Computed values

When C7H4BrNS [P21] (at p = 4.5 GPa) is calculated with r2SCAN0, the theoretical band gap is 3.82 eV.

When Bi2Si3O9 [P63/m] (at p = 8 GPa) is calculated with DD-RSH-CAM, the theoretical smallest direct gap is 6.318 eV.

When Al3Ga5As8 [Cm] is calculated with GGA-PBEsol, the volume is 23.0 Å³/atom.

We ran rev-vdW-DF2 on Al2NP [R3m] (+1.6% (10-10) biaxial strain, out-of-plane dimension fixed) and found that its theoretical band gap is 0.00 eV.

When InNb6Ti [Amm2] (at p = 4.5 GPa) is calculated with r²SCAN, the lattice constant a is 3.344 Å, the lattice constant b is 9.214 Å, the lattice constant c is 9.230 Å, the density is 8.409 g/cm³, the mean distance to the nearest neighbour is 2.796 Å and the shortest distance from Ti to its first shell of neighbours is 2.743 Å.

When Ru2RhAl [P4/mmm] is calculated with rSCAN, the density of states within about 0.2 eV of the Fermi level is 1.183 states/eV per atom and the mean Fermi velocity is 3.164 10⁵ m/s.

When Cr3W3C2N4 [P3m1] is calculated with HSE12s, the net magnetic moment is 0.68 μB/atom.

We ran MS-B86bl on half-Heusler BiPdEr and found that its volume is 24.7 Å³/atom.

When InAlGa4N6 [R3] ((11-20) biaxial strain, ε = +1%) is calculated with r²SCAN, the energy relative to the unstrained cell is 2.586 meV/atom and the mean in-plane stress, positive in tension is 3.633 GPa.

We ran rVV10 on C4Br2F6Te [C2/c] (lattice fixed to that of C4Cl2F6Te) (remark: doubtful) and found that its hole mass (harmonic mean over directions) is 2.027 m_e.

When Mg2BeSe2Te [P3m1] is calculated with PBEsol+SOC, the mean electron effective mass is 0.19 m_e.

We ran GW (G0W0 from HSE06) on C6H4F8N2O6 [P-1] (+1.6% (100) biaxial strain, out-of-plane dimension fixed) and found that its theoretical band gap is 9.75 eV.

We ran GGA-PBEsol on CuCoAs [F-43m] and found that its elastic constant C44 is 49.10 GPa, its Poisson's ratio (Hill average) is 0.403, its longitudinal speed of sound in a polycrystal is 4.986 km/s, its transverse speed of sound in a polycrystal is 2.009 km/s and its elastic Debye temperature is 284.0 K.

We ran optB88-vdW+SOC on MoBaSe3 [P63/mmc] (remark: doubtful) and found that its density of states within about 0.2 eV of the Fermi level is 0.451 states/eV per atom.

We ran GLLB-SC on SiSn [F-43m] ((111) biaxial strain, ε = -0.75%) (remark: doubtful) and found that its mean electron effective mass is 0.14 m_e.

We ran r2SCAN+D3(BJ) on C18H12N4 [P-1] and found that its volume is 10.5 Å³/atom. As measured, C18H12N4 (P-1) has a volume of 11.19 Å³/atom (295 K, diffraction).

When SbO2IF8 [P21/c] (at p = 6 GPa) is calculated with PET-MAD-S 1.6+D3(BJ) (machine-learned potential), the lowest optical phonon at the zone centre (negative if imaginary) is 61.77 cm⁻¹.

When Cu2W2NbTa3 [Pmm2] is calculated with HSE, the formation energy is 0.07 eV/atom.

We ran r²SCAN on CdSn4Se5 [I4/m] and found that its lattice constant a is 9.425 Å, its lattice constant c is 5.994 Å, its density is 6.126 g/cm³, its mean distance to the nearest neighbour is 2.882 Å, its shortest distance from Cd to its first shell of neighbours is 2.854 Å and its longest distance from Cd to its first shell of neighbours is 2.997 Å.

We ran HSE on AlPdCr4S8 [F-43m] (moments aligned in the same direction) and found that its largest spin moment on one atom is 3.011 μB.

When RhLa2CaO6 [R-3] ((0001) biaxial strain, ε = -2.25%) is calculated with GGA-PBEsol, the volume is 13.0 Å³/atom.

We ran PBEsol+DMFT on Al2CdMn [I4/mmm] (remark: not the ground state) and found that its largest lasting moment of a d shell in the paramagnet is 1.913 μB and its largest instantaneous moment of a d shell is 2.569 μB.

We ran BLYP on CsBrF2 [P63/mmc] and found that its formation energy is -2.03 eV/atom.

We ran rSCAN on AgY2Mg [Fm-3m] (remark: doubtful: it includes the strain energy of another functional's geometry) and found that its formation energy is -0.18 eV/atom.

When RhV7 [I4/mmm] ((001) biaxial strain, ε = -2%) is calculated with r²SCAN (remark: doubtful: the average over energy may be far from the value at the Fermi level itself, and can even change the other way), the density of states within about 0.2 eV of the Fermi level is 0.835 states/eV per atom.

We ran HSE on V3Ag2 [I4/mmm] and found that its lowest optical phonon at the zone centre (negative if imaginary) is 78.78 cm⁻¹.

We ran GGA-PBEsol on Pd6MnHf [P4/mmm] and found that its net magnetic moment is 0.51 μB/atom.

We ran GGA-PBEsol on Sc3Tl [Pm-3m] and found that its density of states within about 0.2 eV of the Fermi level is 1.988 states/eV per atom, its mean Fermi velocity is 1.548 10⁵ m/s, its shear modulus (Hill average) is 30.39 GPa, its Young's modulus (Hill average) is 79.07 GPa, its elastic constant C11 is 97.62 GPa and its elastic constant C12 is 50.44 GPa.

When LiSc4Ir2 [R-3m] is calculated with r²SCAN, the volume is 19.1 Å³/atom.

We ran PBEsol+DMFT on PtNi5 [P-62m] and found that its largest lasting moment of a d shell in the paramagnet is 0.382 μB, its largest instantaneous moment of a d shell is 1.051 μB and its mass enhancement of the quasiparticles is 2.174.

We ran r²SCAN on alpha-ditantalum carbide (under +2.25% shear between [1-100] and [0001]) and found that its theoretical band gap is 0.00 eV. When unstrained Ta2C (P-3m1) is measured, the band gap is 0 eV (a metal, no gap).

When GaAlTa16 [C2/m] is calculated with GGA-PBEsol, the density of states within about 0.4 eV of the Fermi level is 0.942 states/eV per atom.